Calculated properties

With PET-OMAD-S (machine-learned potential), we obtain for rhombohedral H3LiNa2O3W [R3] a shear modulus (Hill average) of 19.49 GPa, a Young's modulus (Hill average) of 49.48 GPa, an elastic constant C11 of 76.75 GPa, an elastic constant C12 of 27.53 GPa, an elastic constant C13 of 17.47 GPa and an elastic constant C33 of 52.32 GPa.
Calculations on trigonal Ga3NP2 [P3m1] with PET-OMat-S (machine-learned potential) yield a shear modulus (Hill average) of 51.63 GPa, a Young's modulus (Hill average) of 129.4 GPa, an elastic constant C11 of 155.1 GPa, an elastic constant C12 of 52.62 GPa, an elastic constant C13 of 44.59 GPa and an elastic constant C33 of 196.7 GPa.
With PET-OMat-S (machine-learned potential), we obtain for trigonal CrO8RbSe2 [P-3] a shear modulus (Hill average) of 18.61 GPa, a Young's modulus (Hill average) of 44.36 GPa, an elastic constant C11 of 64.90 GPa, an elastic constant C12 of 9.67 GPa, an elastic constant C13 of 13.83 GPa and an elastic constant C33 of 27.10 GPa.
With DFT (PBEsol), we obtain for trigonal GeO6PbSe [P312] (lattice parameters set to PbGeTeO6 values) a shear modulus (Hill average) of 48.86 GPa, a Young's modulus (Hill average) of 122.9 GPa, an elastic constant C11 of 206.7 GPa, an elastic constant C12 of 73.54 GPa and an elastic constant C13 of 37.01 GPa.
With PET-MAD-S 1.6 (machine-learned potential), we obtain for tetragonal HfN2Zn [I41/amd] a shear modulus (Hill average) of 104.1 GPa, a Young's modulus (Hill average) of 262.2 GPa, an elastic constant C11 of 411.1 GPa, an elastic constant C12 of 213.0 GPa, an elastic constant C13 of 125.5 GPa and an elastic constant C33 of 155.7 GPa.
With MACE-MPA-0 (machine-learned potential), we obtain for BaCu2S4 [I41/a] a shear modulus (Hill average) of 8.69 GPa, a Young's modulus (Hill average) of 24.65 GPa, an elastic constant C11 of 62.29 GPa, an elastic constant C12 of 40.46 GPa, an elastic constant C13 of 42.82 GPa and an elastic constant C33 of 88.01 GPa.
Calculations on monoclinic Al3BNP3 [Cm] with PET-MAD-S 1.6 (machine-learned potential) yield a shear modulus (Hill average) of 65.60 GPa, a Young's modulus (Hill average) of 162.1 GPa, a Poisson's ratio (Hill average) of 0.236, a longitudinal speed of sound in a polycrystal of 8.465 km/s, a transverse speed of sound in a polycrystal of 4.979 km/s and an elastic Debye temperature of 657.7 K.
Calculations on tetragonal Be3Hg2S3Te2 [I-4m2] with PET-MAD-S 1.6 (machine-learned potential) yield a shear modulus (Hill average) of 27.42 GPa, a Young's modulus (Hill average) of 71.93 GPa, an elastic constant C11 of 98.36 GPa, an elastic constant C12 of 35.56 GPa, an elastic constant C13 of 51.33 GPa and an elastic constant C33 of 102.1 GPa.
Calculations on tetragonal Ag3Ir4 [I4/mmm] with SevenNet-l3i5 (machine-learned potential) yield a shear modulus (Hill average) of 56.25 GPa, a Young's modulus (Hill average) of 152.8 GPa, an elastic constant C11 of 331.2 GPa, an elastic constant C12 of 92.73 GPa, an elastic constant C13 of 138.7 GPa and an elastic constant C33 of 223.3 GPa.
In experiments on BaO3Sn (Pm-3m) at ambient pressure, the Young's modulus is 244 GPa (ceramic, 298 K, 95% dense). In experiments on BaO3Sn (cubic, Pm-3m) at ambient pressure, the shear modulus is 99.9 GPa (ceramic). Calculations on cubic BaO3Sn [Pm-3m] (at 12 gigapascals) with DFT (PBEsol) yield a shear modulus (Hill average) of 115.9 GPa, a Young's modulus (Hill average) of 292.9 GPa, an elastic constant C11 of 382.9 GPa, an elastic constant C12 of 119.1 GPa and an elastic constant C44 of 106.3 GPa.
With PET-OMat-S (machine-learned potential), we obtain for VCoGe [F-43m] a shear modulus (Hill average) of 74.57 GPa, a Young's modulus (Hill average) of 194.2 GPa, an energy relative to the P4/nmm structure of -313.8 meV/atom, a Poisson's ratio (Hill average) of 0.302, a longitudinal speed of sound in a polycrystal of 6.036 km/s and a transverse speed of sound in a polycrystal of 3.212 km/s.
With PET-OMat-S (machine-learned potential), we obtain for monoclinic CoScSi2Ta [C2/m] a shear modulus (Hill average) of 95.95 GPa, a Young's modulus (Hill average) of 240.6 GPa, a Poisson's ratio (Hill average) of 0.254, a longitudinal speed of sound in a polycrystal of 6.178 km/s, a transverse speed of sound in a polycrystal of 3.549 km/s and an elastic Debye temperature of 477.3 K.
With PET-OMat-S (machine-learned potential), we obtain for hexagonal SeTeTlY [P-6m2] a shear modulus (Hill average) of 19.08 GPa, a Young's modulus (Hill average) of 48.20 GPa, an elastic constant C11 of 59.05 GPa, an elastic constant C12 of 21.19 GPa, an elastic constant C13 of 20.28 GPa and an elastic constant C33 of 63.59 GPa.
Calculations on monoclinic As2MgSn [Cm] with PET-MAD-S 1.6 (machine-learned potential) yield a shear modulus (Hill average) of 20.41 GPa, a Young's modulus (Hill average) of 53.54 GPa, a Poisson's ratio (Hill average) of 0.311, a longitudinal speed of sound in a polycrystal of 4.135 km/s, a transverse speed of sound in a polycrystal of 2.164 km/s and an elastic Debye temperature of 237.6 K.
With PET-OMAD-S (machine-learned potential), we obtain for CdSnSTe [P21/m] a shear modulus (Hill average) of 19.55 GPa, a Young's modulus (Hill average) of 52.23 GPa, a Poisson's ratio (Hill average) of 0.336, a longitudinal speed of sound in a polycrystal of 3.506 km/s, a transverse speed of sound in a polycrystal of 1.742 km/s and an elastic Debye temperature of 198.6 K.
With MEAM (force field), we obtain for Mn5Ni [P-62m] a shear modulus (Hill average) of 44.87 GPa, a Young's modulus (Hill average) of 121.7 GPa, an elastic constant C11 of 205.5 GPa, an elastic constant C12 of 114.3 GPa, an elastic constant C13 of 101.6 GPa and an elastic constant C33 of 219.8 GPa.
With EAM (force field), we obtain for NiAg6 [I4/mmm] a shear modulus (Hill average) of 33.13 GPa, a Young's modulus (Hill average) of 90.14 GPa, a Poisson's ratio (Hill average) of 0.360, a longitudinal speed of sound in a polycrystal of 3.857 km/s, a transverse speed of sound in a polycrystal of 1.802 km/s and an elastic Debye temperature of 237.7 K.
Calculations on orthorhombic ordered Ga0.25In0.75P0.5Sb0.5 [Amm2] with PET-OMAD-S (machine-learned potential) yield a shear modulus (Hill average) of 23.23 GPa, a Young's modulus (Hill average) of 60.76 GPa, a Poisson's ratio (Hill average) of 0.308, a Vickers hardness (empirical estimate) of 3.507 GPa, a longitudinal speed of sound in a polycrystal of 3.979 km/s and a transverse speed of sound in a polycrystal of 2.096 km/s.
Calculations on tetragonal Hf3Sb4 [I4/mmm] with PET-OMAD-S (machine-learned potential) yield a shear modulus (Hill average) of 56.03 GPa, a Young's modulus (Hill average) of 138.3 GPa, an elastic constant C11 of 141.0 GPa, an elastic constant C12 of 93.34 GPa, an elastic constant C13 of 45.45 GPa and an elastic constant C33 of 138.2 GPa.
With MACE-MPA-0 (machine-learned potential), we obtain for tetragonal CoMgRhZr [P-42m] a shear modulus (Hill average) of 53.18 GPa, a Young's modulus (Hill average) of 139.7 GPa, an elastic constant C11 of 184.2 GPa, an elastic constant C12 of 106.8 GPa, an elastic constant C13 of 90.74 GPa and an elastic constant C33 of 180.9 GPa.
Calculations on tetragonal GeO4Ti [I-4] with r2SCAN meta-GGA yield a shear modulus (Hill average) of 11.31 GPa, a Young's modulus (Hill average) of 24.70 GPa, an elastic constant C11 of 34.91 GPa, an elastic constant C12 of -16.66 GPa and an elastic constant C13 of 5.72 GPa.
With MACE-MPA-0 (machine-learned potential), we obtain for orthorhombic LiMnOP [Pmma] a shear modulus (Hill average) of 15.55 GPa, a Young's modulus (Hill average) of 42.46 GPa, a highest zone-centre vibration of the computed cell of 606.5 cm⁻¹, a Poisson's ratio (Hill average) of 0.365, a longitudinal speed of sound in a polycrystal of 4.891 km/s and a transverse speed of sound in a polycrystal of 2.255 km/s.
With SevenNet-0 (machine-learned potential), we obtain for rhombohedral FeMg2O6Pt [R-3] a shear modulus (Hill average) of 60.24 GPa, a Young's modulus (Hill average) of 158.0 GPa, an elastic constant C11 of 253.0 GPa, an elastic constant C12 of 112.3 GPa, an elastic constant C13 of 95.92 GPa and an elastic constant C33 of 171.4 GPa.
Measurements on MoN (P63mc) find a shear modulus of 190 GPa (ultrasonic sound velocities). Calculations on orthorhombic MoN [Pnma] with SevenNet-0 (machine-learned potential) yield a shear modulus (Hill average) of 138.2 GPa, a Young's modulus (Hill average) of 365.8 GPa, an energy relative to the P63/mmc structure of -41.90 meV/atom, a Poisson's ratio (Hill average) of 0.323, a longitudinal speed of sound in a polycrystal of 7.712 km/s and a transverse speed of sound in a polycrystal of 3.940 km/s.
Calculations on Ba2ZrPbO6 [P4/mmm] with MACE-MPA-0 (machine-learned potential) yield a shear modulus (Hill average) of 64.82 GPa, a Young's modulus (Hill average) of 164.6 GPa, an elastic constant C11 of 223.3 GPa, an elastic constant C12 of 66.90 GPa, an elastic constant C13 of 67.65 GPa and an elastic constant C33 of 220.8 GPa.
With PET-OMat-S (machine-learned potential), we obtain for HfSiC2 [P3m1] a shear modulus (Hill average) of 41.15 GPa, a Young's modulus (Hill average) of 113.6 GPa, an elastic constant C11 of 264.0 GPa, an elastic constant C12 of 86.69 GPa, an elastic constant C13 of 109.4 GPa and an elastic constant C33 of 289.2 GPa.
Calculations on tetragonal AlSc5Zn4 [P4/mmm] with PET-MAD-S 1.6 (machine-learned potential) yield a shear modulus (Hill average) of 43.80 GPa, a Young's modulus (Hill average) of 109.3 GPa, an elastic constant C11 of 107.3 GPa, an elastic constant C12 of 53.62 GPa, an elastic constant C13 of 55.17 GPa and an elastic constant C33 of 105.8 GPa.
With PBEsol+D3, we obtain for tetragonal AsCuN2 [I-42d] a shear modulus (Hill average) of 58.14 GPa, a Young's modulus (Hill average) of 155.8 GPa, an elastic constant C11 of 207.4 GPa, an elastic constant C12 of 153.1 GPa, an elastic constant C13 of 133.5 GPa and an elastic constant C33 of 208.9 GPa.
With SevenNet-l3i5 (machine-learned potential), we obtain for Mn4FeAl2O [P-3m1] (remark: doubtful: it relaxed to a cell whose proportions differ from the given one's by over 8%) a shear modulus (Hill average) of 71.70 GPa, a Young's modulus (Hill average) of 186.5 GPa, an elastic constant C11 of 285.8 GPa, an elastic constant C12 of 137.6 GPa, an elastic constant C13 of 94.51 GPa and an elastic constant C33 of 208.8 GPa.
With SevenNet-l3i5 (machine-learned potential), we obtain for cubic ordered Ba0.5Ca0.5HfO3 [Fm-3m] a shear modulus (Hill average) of 96.56 GPa, a Young's modulus (Hill average) of 242.1 GPa, an elastic constant C11 of 331.8 GPa, an elastic constant C12 of 79.83 GPa, an elastic constant C44 of 80.75 GPa and a Poisson's ratio (Hill average) of 0.254.
Calculations on cubic Re2V [Fd-3m] with MACE-MPA-0 (machine-learned potential) yield a shear modulus (Hill average) of 112.5 GPa, a Young's modulus (Hill average) of 299.1 GPa, an elastic constant C11 of 409.7 GPa, an elastic constant C12 of 232.7 GPa, an elastic constant C44 of 132.1 GPa and a Poisson's ratio (Hill average) of 0.329.
With SevenNet-l3i5 (machine-learned potential), we obtain for tetragonal Mn2NbV3 [P4/mmm] a shear modulus (Hill average) of 49.45 GPa, a Young's modulus (Hill average) of 136.5 GPa, an elastic constant C11 of 286.8 GPa, an elastic constant C12 of 176.8 GPa, an elastic constant C13 of 164.0 GPa and an elastic constant C33 of 191.0 GPa.